DFT results

## Cd$_{2}$OSe in Cmc2$_{1}$, no. 36
r2SCAN meta-GGA results
electronic DOS in a window of about ±0.2 eV centered on the Fermi energy: 0.046 states/eV per atom

## HfGa$_{3}$ in Fmmm, no. 69
r2SCAN meta-GGA results
a: 5.441 angstrom
lattice constant b: 5.459 angstrom
unit-cell parameter c: 9.018 angstrom
density: 9.614 g/cm3
average nearest-neighbor distance: 2.720 angstrom
average nearest-neighbor distance around Ga (CN = 12): 2.885 angstrom

## Mg$_{2}$Pd$_{4}$AuBi in R$\bar{3}$m, no. 166, (11$\bar{2}$0) slab, film 6.8 angstroms in thickness
r²SCAN+SOC results
work function Φ: 4.46 eV

## MgAuIn in F$\bar{4}$3m, no. 216, (110) slab, film 6.8 angstroms in thickness
HSE06 hybrid DFT results
electronic DOS in a window of about ±0.2 eV centered on the Fermi energy: 0.490 states/eV per atom

## MgZn$_{4}$S$_{4}$Se in Imm2, no. 44, (100) slab, film 7.7 angstroms in thickness
HSE06 hybrid DFT results
γ$_{surf}$: 0.46 J/m²

## SrCuSn$_{2}$ in Cmcm, no. 63
DFT (PBEsol) results
formation energy from the elements: -0.47 eV per atom

## CdI2-type SiS$_{2}$, Br$_\text{S}$ center, 1 out of 36
PET-MAD-S 1.6+D3(BJ) (machine-learned potential) results
substitution energy: 0.00 eV

## NbV$_{4}$Mn$_{5}$ in P4/mmm, no. 123, (101) slab, film 11.3 angstroms in thickness
r2SCAN meta-GGA results
average nearest-neighbor distance: 2.382 angstrom
distance between the top and bottom atomic planes of the slab: 10.45 angstrom
shortest interatomic distance: 2.212 angstrom

## HfAgZn, (100) film, about 8 Å thick (on the ordered crystal's own axes)
optB86b-vdW results
calculated energy band gap: 0.00 eV

## CaAg4Bi in F-43m
DFT (PBEsol) results
cell volume per atom: 20.7 Å³ per atom

## VNi2Al3 in P4/mmm
r2SCAN meta-GGA results
electronic DOS in a window of about ±0.2 eV centered on the Fermi energy: 0.425 states/eV per atom

## Sc$_{5}$GaN$_{6}$ in C2/m, no. 12, Pb$_\text{Sc}$ center (site 2 of 3), 1 out of 15
HSE06 hybrid DFT results
remark: doubtful: it includes the strain energy of another functional's geometry
substitution energy: 8.23 eV

## Fe$_{4}$IrAl$_{5}$ in P4/mmm, no. 123
HSE06 hybrid DFT results
remark: doubtful: the run may have ended in a false, metastable or unconverged electronic or spin state
electronic DOS in a window of about ±0.2 eV centered on the Fermi energy: 0.245 states/eV per atom
spin polarization near the Fermi level: -21.52 %
maximum atom-resolved spin moment: 2.489 μB

## SrPtAl$_{2}$ in R$\bar{3}$m, no. 166, (10$\bar{1}$0) slab, film 9.9 angstroms in thickness
DFT-LDA results
work function Φ: 2.72 eV

## CdBe$_{2}$HgTe$_{4}$ in I$\bar{4}$2m, no. 121
r2SCAN meta-GGA results
density: 6.117 g/cm3
average nearest-neighbor distance: 2.580 angstrom
a: 6.026 angstrom
unit-cell parameter c: 12.58 angstrom
average nearest-neighbor distance around Hg (CN = 4): 2.815 angstrom
average nearest-neighbor distance around Be (CN = 4): 2.503 angstrom

## Mg3Ag4Al in I4/mmm, Au substituting for Mg (14-fold site), 3.7% Au
SOGGA results
electronic DOS in a window of about ±0.4 eV centered on the Fermi energy: 0.233 states/eV per atom

## InSnBr3 in R-3
WC results
hole conductivity effective mass (directional harmonic mean): 0.570 m_e

## Ge$_{4}$Bi$_{3}$InTe$_{10}$ in Pm, no. 6, V$_\text{Ge}$ (q = 0) center (site 2 of 4), cell size N$_{atoms}$ = 36
r2SCAN meta-GGA results
electronic DOS in a window of about ±0.4 eV centered on the Fermi energy: 0.267 states/eV per atom

## Ba2LaHfO6 in C2/m, Nb substituting for Hf, 1 in 4
HSE06 hybrid DFT results
electronic DOS in a window of about ±0.4 eV centered on the Fermi energy: 0.687 states/eV per atom

## Ti$_{6}$O$_{11}$Cl in Cm, no. 8, dopants on mutually distant sites
HSE06 hybrid DFT results
calculated largest energy gap near the Fermi level: 2.462 eV
calculated energy separation between the highest filled and lowest empty states: 0.000 eV

## BaZn$_{2}$Al$_{5}$ in Immm, no. 71
PET-MAD-S 1.6 (machine-learned potential) results
bulk modulus K: 63 GPa

## RuIr$_{2}$NiAl$_{4}$ in P4mm, no. 99, V$_\text{Ir}$ (q = 0) center (8-fold site), cell size N$_{atoms}$ = 32
r2SCAN meta-GGA results
mean radial displacement of the defect's first coordination shell (positive outward): -0.034 angstrom
largest host-atom relaxation distance: 0.051 angstrom

## VWFe$_{2}$ in P4/mmm, no. 123, (110) slab, film 3.9 angstroms in thickness
PBEsol+SOC results
remark: doubtful
γ$_{surf}$: 3.09 J/m²

## SrPb$_{2}$Te$_{2}$Se in Immm, no. 71
PET-MAD-S 1.6 (machine-learned potential) results
cell volume per atom: 33.8 Å³ per atom

## Y$_{4}$Co$_{4}$InGa in P4/m, no. 83
HISS results
remark: doubtful: it relaxed to a cell whose proportions differ from the given one's by over 8%
cell volume per atom: 21.1 Å³ per atom

## MgInCl3 in Pm-3m, neutral Cl vacancy, 40-atom cell
r2SCAN meta-GGA results
calculated largest energy gap near the Fermi level: 3.001 eV
calculated energy separation between the highest filled and lowest empty states: 0.000 eV

## cubic BaSnO$_{3}$ in Pm$\bar{3}$m, no. 221, Na$_\text{Sn}$ center, 1 out of 8
r2SCAN meta-GGA results
calculated largest energy gap near the Fermi level: 2.377 eV
calculated energy separation between the highest filled and lowest empty states: 0.000 eV
experimental value: undoped BaSnO3 (cubic perovskite, Pm-3m): band gap 2.95 eV (single crystal, optical transmission)

## ZrMnRhGe in F$\bar{4}$3m, no. 216
HSE06 hybrid DFT results
calculated energy band gap: 0.94 eV

## TiNi$_{7}$ in Fm$\bar{3}$m, no. 225, substitutional vanadium impurity at the Ti site, 1 out of 4
HISS results
maximum atom-resolved spin moment: 2.084 μB

## Y$_{2}$Ni$_{4}$Ge$_{3}$Si in P$\bar{4}$m2, no. 115, Pt$_\text{Ni}$ center (site 2 of 3), 1 out of 16
DFT (PBEsol) results
electronic DOS in a window of about ±0.4 eV centered on the Fermi energy: 0.521 states/eV per atom

## Cu2Al2S2TeSe in Pm
r2SCAN meta-GGA results
formation energy from the elements: -0.70 eV per atom

## Ba$_{2}$Ca$_{3}$Ag$_{2}$ in C2/m, no. 12, (110) slab, film 8.4 angstroms in thickness
HSE06 hybrid DFT results
remark: doubtful: it includes the strain energy of another functional's geometry
γ$_{surf}$: 0.46 J/m²